1. Rb2PdC4 (P-3m1): r2SCAN+rVV10 magnetic moment per atom 0.00 μ_B/atom
2. RbPd$_{2}$H$_{2}$ (I4/mmm): r2SCAN formation energy per atom -0.21 eV per atom
3. CsClO4 (P42/nmc): r2SCAN average volume per atom 20.1 Å³ per atom [measured: CsClO4 (F-43m): volume = 21.01 Å³/atom (diffraction)]
4. Si$_{2}$Te (Cmcm): rev-vdW-DF2 volumetric mass density 3.94 g/cm^3, DOS at E$_{F}$ 0.16 per eV per atom
5. Li$_{13}$Sn$_{5}$ (P$\bar{3}$m1): the RPA on formation and cohesion (on r2SCAN's orbitals) RPA cohesive energy 2.40 eV per atom
6. MnCo4Ni (P-3m1): r2SCAN largest site-resolved magnetic moment 3.43 Bohr magnetons, magnetic polarization J 2.02 T, absolute value of the spin polarization at E$_{F}$ 69 %, energy by which FM order is favored over the best competing order 106.1 meV per magnetic atom
7. K$_{3}$CoF$_{6}$ (I4/m), ISPIN = 1: r2SCAN+U volumetric mass density 3.11 g/cm^3 [measured: K3CoF6 (phase not stated): density = 3.11 g/cm³]
8. Ba3Sn2O5(OH)4 (C2/m): r2SCAN+rVV10 modulus of elasticity in shear 49.5 GPa, elastic modulus 126 GPa
9. NiZnSb$_{2}$ (P$\bar{3}$m1): r2SCAN bulk modulus B$_{0}$ 86 GPa
10. zinc-blende CdS (F-43m): DD-r2SCANH with spin-orbit coupling calculated bandgap energy 2.67 eV [measured: band gap = 2.42 eV (sphalerite, 298 K)]
11. Sr$_{2}$Co$_{2}$O$_{5}$ (Pbam): r2SCAN+U formation energy per atom -2.06 eV per atom
12. AlCr$_{2}$VO$_{6}$ (R3): r2SCAN+rVV10 volumetric mass density 4.91 g/cm^3, energy relative to the most stable decomposition products 25 meV per atom, cohesive energy of the solid 6.06 eV per atom
13. Ti3Mn2Sb3O (P63/mcm): r2SCAN volumetric mass density 7.14 g/cm^3, energy relative to the most stable decomposition products 158 meV per atom, cohesive energy of the solid 4.22 eV per atom, DOS at E$_{F}$ 0.43 per eV per atom
14. ZnSiTe$_{3}$ (C2/m): r2SCAN+rVV10 volumetric mass density 4.84 g/cm^3, energy relative to the most stable decomposition products 65 meV per atom
15. La2FeMoO8 (No. 82): r2SCAN+U formation energy per atom -2.63 eV per atom
16. MgS$_{2}$O$_{7}$ (P2$_{1}$/c), start: r²SCAN: GW (G0W0 from r2SCAN) calculated bandgap energy 10.06 eV
17. MgMnNi4 (No. 216): r2SCAN volumetric mass density 7.01 g/cm^3, energy relative to the most stable decomposition products 34 meV per atom, cohesive energy of the solid 4.09 eV per atom, DOS at E$_{F}$ 0.74 per eV per atom
18. MnGe$_{2}$ (I4/mcm): r2SCAN magnetic moment per atom 0.00 μ_B/atom
19. ZnBe4O5 (I-4m2): r2SCAN magnetic moment per atom 0.00 μ_B/atom
20. CsAu3Te2 (P-3m1): HSE06 calculated smallest direct band-gap energy E$_{g}$,dir 2.70 eV
21. C$_{8}$N$_{4}$S$_{8}$ (P$\bar{1}$), gap: HSE06, wavelength: 589, thickness: 500: r2SCAN+D4 with independent particles and HSE06's gap, at long wavelengths n(0) (IPA) 2.52, Δn(ω→0) in the IPA 1.384
22. chalcopyrite BeSiP$_{2}$: r2SCAN magnetic moment per atom 0.00 μ_B/atom
23. Co2ZnGeSi (P3m1): r2SCAN average volume per atom 12.6 Å³ per atom
24. CoMnO3(OH) (Pm): r2SCAN bulk modulus B$_{0}$ 206 GPa